DFT results

With PBEsol, we obtain for Mn substituting for Ni in Ti2NiB2 [P4/mbm] (1 in 8) a substitutional energy of -0.12 eV.
With HSE06, we obtain for Al1 Co3 Si5(100) surface [C2/c] (thickness t = 11.4 Å) (remark: doubtful: it includes the strain energy of another functional's geometry) a surface energy σ of 1.94 J/m2.
With PBEsol, we obtain for Al3 Ni2 Ru3 Ti2 [P4mm] a theoretical energy band gap of 0.00 eV.
With HSE12s, we obtain for P substituting for O (site 3 of 6) in VO3 [C2/m] (8.33% P) a theoretical largest E_g near the Fermi energy of 1.275 eV, a theoretical ε(lowest unoccupied) − ε(highest occupied) of 1.275 eV, a total magnetization of the cell of 3 μB and a maximum spin magnetic moment on a single atom of 1.498 μB.
Calculations on Po1 Tl2 [P3] with r2SCAN (remark: doubtful: it includes the strain energy of another functional's geometry) yield an E_f of -0.26 eV atom⁻¹.
With HSE06, we obtain for Al1 B5 N6 [C2] an E_f of -1.14 eV atom⁻¹.
With PBEsol, we obtain for Ba1 Cl4 Pb1(101) surface [P4/mmm] (thickness t = 16.3 Å) an electron affinity of 3.79 eV.
Calculations on Br substituting for B in Co20Al3B6 [Fm-3m] (1 in 6) with r2SCAN+rVV10 (remark: doubtful) yield a total magnetization of the cell of 23.89 μB.
Calculations on a two-dimensional (2D) nanosheet of chromium(III) oxychloride (CrOCl) [Pmmn] (2L) with r2SCAN yield an electron affinity of 4.94 eV.
With HSE06, we obtain for Zr(Ta) in Nb1 Ta1 W2 [F4̄3m] (dopant: Zr, 12.5%) a density of states within about 0.4 eV of the Fermi energy of 0.637 states/eV per atom.
Calculations on bismuth(III) sulfide (Bi₂S₃) [R3̄c] with PBEsol+D3(BJ) (remark: doubtful: it includes the strain energy of another functional's geometry) yield an E_f of -0.43 eV atom⁻¹. Measurements on Bi2S3 (bismuthinite, Pnma) find a formation enthalpy of -143.1 kJ/mol.
Calculations on zirconium germanate (ZrGeO₄) [I4₁/amd] with PBEsol yield an incompressibility of 205 GPa. As measured, ZrGeO4 (I41/a) has a bulk modulus of 238 GPa (high-pressure angle-dispersive powder X-ray diffraction).
Calculations on Al(Pt) in As1 La1 Pt1 [P6₃/mmc] (substitution level 1/8) with HSE06 yield a density of states within about 0.4 eV of the Fermi energy of 0.383 states/eV per atom.
With PBEsol, we obtain for cotunnite lead(II) chloride(001) surface (thickness t = 19.9 Å) a surface energy σ of 0.32 J/m2.
With HSE06, we obtain for the (110) surface of Sc5Pt4Ga [P4/mmm] (4.6 Å film) (remark: doubtful: it includes the strain energy of another functional's geometry) a surface energy σ of 1.28 J/m2.
Calculations on Ge3 Si3 V1 W2 [I4mm] with MACE-MPA-0 (machine-learned potential) yield an E_f of -0.16 eV atom⁻¹.
With HSE06, we obtain for Cu3 Si1 Ti2(101̄0) surface [P6₃/mmc] (thickness t = 12.6 Å) a density of states within about 0.2 eV of the Fermi energy of 0.357 states/eV per atom, a spin polarization near the Fermi level of 22.01 % and a maximum spin magnetic moment on a single atom of 1.331 μB.
Calculations on Mo(W) in Ge1 V6 W1 [Pm3̄] (substitution level 1/4) with r2SCAN yield a substitutional energy of -0.02 eV.
Calculations on Ir1 Pt3 Si4 Zr2 [P4̄m2] with LDA yield a density of states within about 0.4 eV of the Fermi energy of 0.250 states/eV per atom.
Calculations on neutral V(Ir) in Ga1 Ir3 Y2 [P6₃/mmc] (36-atom supercell, elemental reference states) with BEEF-vdW (remark: doubtful: it includes the strain energy of another functional's geometry) yield a defect formation enthalpy ΔH_f of 2.22 eV.
With PET-OMat-S (machine-learned potential), we obtain for Hf(Ta) in body-centered cubic tantalum (substitution level 1/32) a substitutional energy of 0.44 eV.
Calculations on Pb(Mg) in Cu5 Mg1 [F4̄3m] (substitution level 1/4) with BLYP (remark: doubtful: it includes the strain energy of another functional's geometry) yield a substitutional energy of 1.67 eV.
With HSE06, we obtain for In1 N4 Sc2 Y1 [Cmmm] a theoretical largest E_g near the Fermi energy of 1.820 eV and a theoretical ε(lowest unoccupied) − ε(highest occupied) of 1.820 eV.
With rVV10, we obtain for Br4 Sb4 Se1 Te3 [P3m1] an incompressibility of 27 GPa.
With PBEsol, we obtain for Ag1 Cu2 Sr1 [R3m] a lowest zone-centre optic mode frequency (negative when imaginary) of 74.89 1/cm.
Calculations on the (010) surface of NbPtGe [P21/m] (7.8 Å film) with r2SCAN+SOC (remark: doubtful: it includes the strain energy of another functional's geometry) yield a surface energy σ of 1.89 J/m2.
With HSE06, we obtain for the (11-20) surface of In2Ga2BAs5 [R3m] (8.0 Å film) a valence band maximum below the vacuum level of 5.20 eV.
With RPA@r2SCAN, we obtain for Co2 Ir1 Ni3 W2 [Pm] (remark: doubtful: it includes the strain energy of another functional's geometry) an E_f of -0.03 eV atom⁻¹.
With PBEsol, we obtain for C7 Ta5 V2 [R3̄m] an elastic constant C33 of 563.8 GPa, an elastic constant C44 of 258.5 GPa and a Poisson's ratio (Hill) of 0.228.
With PBEsol, we obtain for Ge1 Sc5 Te4 [I4/m] a lowest zone-centre optic mode frequency (negative when imaginary) of 57.47 1/cm.
Calculations on K(La) in T′-lanthanum cuprate [I4/mmm] (substitution level 1/10) with r2SCAN yield a cell length a of 3.972 Å, a c of 12.85 Å, a mean dopant-site bond length (CN = 4) of 2.587 Å and a relative change in volume per atom of 0.846 %.
With HISS+SOC, we obtain for the (11-20) surface of MgZn3Se3Te [R3m] (4.1 Å film) a theoretical minimum direct band gap of 3.747 eV.